In2AlP2Sb [P3m1]; HSE06 hybrid DFT; lowest zone-centre optic mode frequency (negative when imaginary): 42.51 cm⁻¹
trigonal Cs4Sn3PbSb4 [P3m1, no. 156]; HSE06 hybrid DFT; cell volume per atom: 42.0 Å³ per atom
tetragonal CaMgBi [I4/mmm, no. 139]; BEEF-vdW; lowest zone-centre optic mode frequency (negative when imaginary): 54.19 cm⁻¹
Na2ZrAs2 [P-3m1]; DFT (PBEsol) (remark: without LO-TO splitting); maximum zone-center phonon frequency (no LO-TO splitting): 217 cm⁻¹
rhombohedral Ca2CdZnSe4 [R3m, no. 160]; PET-MAD-S 1.6 (machine-learned potential) (remark: without LO-TO splitting); maximum zone-center phonon frequency (no LO-TO splitting): 270 cm⁻¹
monoclinic In2S3 [C2/m, no. 12]; PET-OMat-S (machine-learned potential); cell volume per atom: 24.0 Å³ per atom [measured: In2S3 (R-3c): volume = 21.83 Å³/atom (diffraction)]
monoclinic ZnGeAsSb [Cc, no. 9]; HSEsol+SOC; theoretical E_g^dir: 0.474 eV
orthorhombic Mg2GaSi [Amm2, no. 38], -2.25% uniaxial deformation along [100]; r2SCAN meta-GGA (remark: without LO-TO splitting); maximum zone-center phonon frequency (no LO-TO splitting): 349 cm⁻¹